ordered HgTe$_{0.5}$Se$_{0.5}$ (P3m1, No. 156), 2 + 2 superlattice; Stillinger-Weber (force field); volume: 31 Å3/atom
GaSb; PBE; compression modulus: 45 GPa [expt.: bulk modulus = 56.3 GPa (zincblende)]
NbW$_2$CrAsP (Pm, No. 6), 2 + 2 superlattice; PET-OMat-S (machine-learned potential); E$_f$: -0.1 eV atom⁻¹
orthorhombic SiS$_2$; PBE+D3(BJ); volume: 24 Å3/atom [expt.: volume = 24.65 Å³/atom (diffraction)]
gray antimony (Sb); PBE; density: 6.343 g/cm3; average distance from each atom to its closest neighbor: 2.950 Å; lattice parameter along the a axis: 4.375 Å; unit-cell parameter c: 11.54 Å; average distance between Sb and its 3 nearest neighbours: 2.950 Å [expt.: density = 6.7 g/cm³ (cast), a = 4.307, c = 11.273 Å (A7, 299 K)]
ordered AlAs$_{0.5}$P$_{0.5}$ (R3m, No. 160), 1 + 1 superlattice; LDA; volume: 21 Å3/atom
WS2, sheet, two layers, parallel, S over S; r²SCAN; ionisation energy: 5.7 eV
ZnFeCo$_2$ (P4/mmm, No. 123); SevenNet-0 (machine-learned potential); G$_H$: 57.42 GPa; Young's modulus (Voigt–Reuss–Hill average): 151.9 GPa; C$_{11}$: 292.1 GPa; C$_{12}$: 66.78 GPa; C$_{13}$: 121.5 GPa; C$_{33}$: 140.4 GPa
TaNbC (P3m1, No. 156); SevenNet-0 (machine-learned potential); E$_f$: -0.6 eV atom⁻¹
ordered InTe$_{0.5}$Se$_{0.5}$, isolated sheet, two layers, turned 180°, Se over Te; PBE+D3(BJ) (remark: doubtful); ionisation energy: 5.0 eV
WTe$_2$, isolated sheet, two layers, turned 180°, Te over a hollow; rev-vdW-DF2; lattice parameter along the a axis: 3.537 Å; average distance from each atom to its closest neighbor: 2.735 Å; thickness between the outermost atoms: 10.92 Å; center-to-center interlayer distance: 7.277 Å
In$_2$Al$_2$As$_2$BiSb (Pmm2, No. 25), 1 + 1 superlattice; PBE0 (remark: doubtful: the step to a band edge, which was taken from another method's bands, may not hold here); theoretical bandgap: 0.0 eV
ordered CsI$_{0.5}$Br$_{0.5}$ (P4/mmm, No. 123), 1 + 1 superlattice; AM05; orientationally averaged electronic relative permittivity ε$_r$,∞: 3.111; long-wavelength index of refraction (isotropic average): 1.764; optical anisotropy Δn (n$_e$ − n$_o$): 0.009
ScNbRuFe (P4mm); SevenNet-l3i5 (machine-learned potential); C$_{44}$: 37.55 GPa; frequency of the highest optical mode at Γ in the computed cell: 268.7 cm-1
GeScSbSe$_4$, isolated sheet, two layers, parallel, Se over Se; LDA (remark: doubtful: the gap is so narrow that the bands may be crossed or inverted); theoretical minimum direct band gap: 0.087 eV
Y$_2$Te$_2$Se, isolated sheet, two layers, parallel, Te over Y; revPBE+D3(BJ)-ATM; ionisation energy: 5.6 eV